Computed values

| Crystal | Space group | Case | Method | Remark | Result | observed |
|---|---|---|---|---|---|---|
| ScAgI4 | I-4, no. 82 | at 3 GPa | HISS | - | computed minimum direct band gap 4.072 eV | - |
| KRb3Pd2H4 | Amm2 | -2.4% uniaxial strain along [010] | r2SCAN | without LO-TO splitting | ω_max(Γ) 1672 cm-1 | - |
| Ga2InN3 | P3m1, no. 156 | -1.2% biaxial strain in the (0001) plane | HSE06 | - | computed band gap 1.57 eV | - |
| Ga5CuY | P4/mmm, no. 123 | - | PBEsol | - | ΔEf -0.36 eV per atom | - |
| PbC2Si5 | Cm, no. 8 | - | r2SCAN | - | C-site bond length averaged over the 4 nearest neighbours 1.970 Å | - |
| Ga3Zn3Hf | R-3m, no. 166 | - | HSEsol | - | computed band gap 0.00 eV | - |
| ZnMgTe2 | P-4m2, no. 115 | -1.2% uniaxial strain along [001] | LDA | - | E(ε) − E(0) 0.441 meV per atom; stress along the uniaxial loading direction (positive for tension) -0.372 GPa | - |
| Mg2CoZn2Ag | C2/m | - | r²SCAN+rVV10 | - | atomic volume 15.5 Å³/atom | - |
| B2 GaCo | - | +2% uniaxial strain along [001], other dimensions held | PET-OMAD-S (machine-learned potential) | - | E(ε) − E(0) 2.805 meV per atom; stress along the uniaxial loading direction (positive for tension) 3.727 GPa | - |
| Al3NiHf2 | R-3m, no. 166 | - | PBEsol | - | atomic volume 15.9 Å³/atom | - |
| InTe | Fm-3m | - | r2SCAN | - | atomic volume 30.2 Å³/atom | volume 29.22 Å³/atom (diffraction) |
| MnTa2Ti | P4/mmm, no. 123 | - | RPA@r²SCAN | - | ΔEf -0.05 eV per atom | - |
| Al2Pd | Fm-3m, no. 225 | +2.25% shear strain between [110] and [001] | r2SCAN | - | average DOS within approximately ±0.2 eV of the Fermi level 0.367 states/eV per atom; avg. Fermi velocity vF 11.03 10⁵ m/s; E(ε) − E(0) 0.775 meV per atom; stress in shear 0.845 GPa | - |
| GaAl2Ge | R3m | - | HISS | - | computed band gap 0.00 eV | - |
| AlInO2 | I4mm | +2% uniaxial strain along [110] | LDA | - | computed minimum direct band gap 2.180 eV | - |
| SbAs3N4O4 | P1, no. 1 | - | PBEsol | - | atomic volume 16.2 Å³/atom | - |
| InGa3As2Sb2 | R3m | - | PBEsol | - | ΔEf -0.14 eV per atom | - |
| GaSbO4 | F-43m, no. 216 | - | TM | doubtful | hole conductivity effective mass (directional harmonic mean) 2.566 m_0 | - |
| CsKCdO2 | C2/m | - | PBEsol | - | static εr 10.6 | - |
| Zn2AgCa | R3m, no. 160 | - | LDA | - | average DOS within approximately ±0.2 eV of the Fermi level 0.409 states/eV per atom; avg. Fermi velocity vF 8.073 10⁵ m/s; Drude plasma energy ħω_p averaged over directions 6.718 eV; ħω_p,ab 7.243 eV; free-carrier plasma energy in the c direction 5.522 eV; mean ρ0 × λ over crystal directions 10.18 10⁻¹⁶ Ω m² | - |
| MgCaS2 | P4/mmm, no. 123 | - | r²SCAN+D4 | - | ΔEf -2.04 eV per atom | - |
| PdFe2NbTi2 | I4/mmm, no. 139 | - | GAM | doubtful: the cells may be in different spin or electronic states, so their differences needn't come from the stated change | ΔH_mix relative to Ti3Fe2Pd (P4/mmm) and Nb3Fe2Pd (P4/mmm) 21.96 meV per atom | - |
| MgBaBO3F | P-6, no. 174 | - | r²SCAN+D3(BJ)-ATM | - | lowest optical-branch frequency at the BZ center (negative for an imaginary mode) 137.6 cm-1; mean electronic dielectric constant ε∞ 2.713; static refractive index n(0) averaged over directions 1.647; refractive index difference ne − no -0.025 | - |
| Cu2BaSi2N | I4/mmm, no. 139 | - | HSE06 | without LO-TO splitting | ω_max(Γ) 964 cm-1 | - |
| AgSb2 | P-3m1, no. 164 | - | PBEsol | doubtful | avg. Fermi velocity vF 8.913 10⁵ m/s | - |
| Cd3ZnS2Se2 | R3m, no. 160 | - | HISS | - | computed minimum direct band gap 1.024 eV | - |
| Zn3Hg2Se4Te | R3m, no. 160 | +0.5% biaxial strain in the (0001) plane | Hartree-Fock | - | computed band gap 6.24 eV | - |
| Cu2Sr | Fd-3m, no. 227 | - | optB86b-vdW | - | average DOS within approximately ±0.2 eV of the Fermi level 0.637 states/eV per atom | - |
| ZnAuMg2Ba | I4mm, no. 107 | - | PET-MAD-S 1.6 (machine-learned potential) | - | ΔEf -0.43 eV per atom | - |
| ZnCs4Sb2 | R-3m, no. 166 | - | HSE06 | - | computed minimum direct band gap 1.592 eV; hole conductivity effective mass (directional harmonic mean) 1.280 m_0 | - |
| Ti4Ir | I4/m | - | PBEsol | - | atomic volume 15.5 Å³/atom | - |
| Al3PtMg3Ge2 | P-62m, no. 189 | - | PET-OMAD-S (machine-learned potential) | - | compression modulus 82 GPa | - |